Computed values

* δ-HAlO$_2$ [Pmn2$_1$]: PBE0@PBE calculated direct band gap 8.204 eV
* PrCo₂Si₂ [I4/mmm, tetragonal], on the lattice of PrAg2Si2: DFT (PBE) D(E) averaged from about 0.2 eV below to about 0.2 eV above E$_F$ 2.245 states/eV per atom, spin polarisation near the Fermi level 77.83 %, largest local spin magnetic moment μ$_{spin}$ 2.083 μB
* Cl2 P2 Ti1 W1 [P-6m2]: PET-OMat-S (machine-learned potential) (remark: doubtful: it includes the strain energy of another functional's geometry) formation energy from the elements -0.08 eV atom⁻¹
* Mg1 O8 W2 Zn1 [P2]: DFT (PBE) m$_e$* 1.73 m_0
* Ge1 S1, 2D sheet, at the lattice parameters of GeSe: DFT (PBE) calculated band gap 1.72 eV
* Eu1 S1 Se1 Tl1 [R3m], at the lattice parameters of YbTlSSe: DFT (r2SCAN) mean Fermi velocity ⟨v$_F$⟩ 2.014 10⁵ m/s, largest local spin magnetic moment μ$_{spin}$ 6.206 μB
* TiP-type HfP: DFT (PBEsol) density 9.867 g/cm3, avg. NN distance r$_{NN}$ 2.573 Å, lattice parameter along the a axis 3.634 Å, lattice parameter c 12.33 Å, mean bond length between the Hf site and its 6 nearest neighbours 2.605 Å [experimental value: density 9.78 g/cm³ (X-ray), a = 3.65, c = 12.37 Å (hexagonal)]
* Au1 Sb1 Sn8 [C222]: PET-OMAD-S (machine-learned potential) (remark: without LO-TO splitting) maximum zone-center phonon frequency (no LO-TO splitting) 135 cm⁻¹
* Ge2 Sn1 [P3m1]: rSCAN D(E) averaged from about 0.2 eV below to about 0.2 eV above E$_F$ 0.037 states/eV per atom
* Ag1 Cl1 Ni1 P1 [R3m]: DFT (r2SCAN) (remark: doubtful: it includes the strain energy of another functional's geometry) formation energy from the elements -0.25 eV atom⁻¹
* cubic CsPbCl3 [Pm-3m]: DFT (PBE) orientationally averaged effective hole mass (harmonic average) 0.219 m_0
* Cd1 Cs2 O6 S1 Se1 [R3m], under 3 GPa pressure: DFT (PBEsol) m$_e$* 0.65 m_0
* AlGa3B4N4Sb4 [P-6m2]: PET-OMAD-S+D3(BJ) (machine-learned potential) V/N 16.0 Å3/atom
* Hf1 Nb1 S4, 2D sheet: DFT (PBEsol) lattice parameter along the a axis 3.436 Å, length of lattice vector b 5.989 Å, avg. NN distance r$_{NN}$ 2.478 Å, thickness between the outermost atoms 3.014 Å, shortest S–neighbor distance in the first coordination shell 2.467 Å, distance from S to its farthest first-shell neighbor 2.517 Å
* antiperovskite Cr$_3$PtN, +3.6% biaxial strain in (111), no Poisson relaxation: DFT (PBE) total magnetic moment per atom 0.52 Bohr magnetons per atom
* Pd1 Se6 Ta2, 2D sheet, uniaxially strained in-plane by -1.6%, normal to a shortest lattice vector: DFT (PBEsol) lattice parameter along the a axis 3.354 Å, length of lattice vector b 18.45 Å, avg. NN distance r$_{NN}$ 2.513 Å, thickness between the outermost atoms 3.948 Å, shortest Pd–neighbor distance in the first coordination shell 2.438 Å, distance from Pd to its farthest first-shell neighbor 2.445 Å
* Ag1 Al6 Cu5 [Pmmm]: MACE-MPA-0 (machine-learned potential) formation energy from the elements -0.13 eV atom⁻¹
* Pb2 S1 Se3 Sn2 [I4/mmm], under 0.5 GPa pressure: DFT (r2SCAN) relative volume variation -0.916 %
* ordered Zr$_{0.5}$Ti$_{0.5}$N [R-3m], uniaxially strained by -2.4% along [11-20]: DFT (PBE) lattice parameter along the a axis 3.131 Å, lattice parameter c 15.43 Å, density 6.449 g/cm3, avg. NN distance r$_{NN}$ 2.174 Å, shortest N–neighbor distance in the first coordination shell 2.147 Å, distance from N to its farthest first-shell neighbor 2.270 Å
* Ni1 Pt1 Ru2 [P4mm]: DFT (PBEsol) V/N 13.1 Å3/atom
* Mo1 P1 [P-6m2]: DFT (PBE) frequency of the lowest Γ-point optical mode (negative values denote imaginary frequencies) 393.7 cm⁻¹
* In1 N2 Tl1 [P3m1]: DFT (PBE) V/N 17.6 Å3/atom
* VSSe, sheet, +1% biaxial strain in its plane: PET-OMat-S (machine-learned potential) frequency of the lowest Γ-point optical mode (negative values denote imaginary frequencies) 152.5 cm⁻¹
* Ge1 Mn1 N2 [P3m1], (0001) biaxial strain, ε = +2%: LAK (remark: not the ground state) total magnetic moment per atom 1.19 Bohr magnetons per atom
* Al1 Ga2 N3 [P3m1], uniaxially strained by +3% along [11-20]: GW (G₀W₀@PBEsol) calculated band gap 3.60 eV [experimental value: Al1 Ga2 N3 (alloy, P63mc): band gap 4.09 eV (film, photoluminescence peak)]
* AuCoSn2 [P3m1]: DFT (PBEsol) D(E) averaged from about 0.4 eV below to about 0.4 eV above E$_F$ 0.662 states/eV per atom
* monoclinic MgWO$_4$, +1.6% biaxial strain in (100), no Poisson relaxation: PBE0@PBE calculated band gap 5.79 eV [experimental value: MgWO4 (P2/c): optical gap 4.17 eV (at an unstated temperature, by ultraviolet–visible spectroscopy, on a sample made by solid-state reaction)]
* B4 Fe1 Pd3 [Pm]: PET-OMat-S (machine-learned potential) (remark: without LO-TO splitting) maximum zone-center phonon frequency (no LO-TO splitting) 895 cm⁻¹
* SnGeSe2 [Pmn21]: hybrid DFT (HSE06) calculated direct band gap 1.323 eV
* ordered Ge$_{0.375}$Si$_{0.625}$ [P3m1], +2.25% [1-100]/[0001] shear strain: DFT (PBEsol) strain energy 1.479 meV per atom, shearing stress 0.998 GPa
* B4 Cr1 Sc1 [Pmmm]: DFT (PBE) density 4.454 g/cm3, avg. NN distance r$_{NN}$ 1.937 Å, lattice parameter along the a axis 3.033 Å, length of lattice vector b 3.290 Å, lattice parameter c 5.238 Å, mean bond length between the Cr site and its 12 nearest neighbours 2.380 Å
* Al2 C2 Mo3 Ti1 [P3m1], uniaxially strained by +2% along [0001]: DFT (LDA) (remark: doubtful: the k-mesh, or the interpolation on it, may be too coarse) D(E) averaged from about 0.2 eV below to about 0.2 eV above E$_F$ 0.398 states/eV per atom